Computed values

Q: What does RPA@r²SCAN give for ZrTe2 [R-3m]?
A: The enthalpy of formation is -0.99 eV/atom.
As measured, ZrTe2 (P-3m1) has a formation enthalpy of -294.1 kJ/mol, or -1.016 eV/atom (powder, 298.15 K, fluorine combustion calorimetry).

Q: What does PBEsol give for intermetallic PtBiSn₆ [R-3]?
A: The enthalpy of formation is -0.12 eV/atom.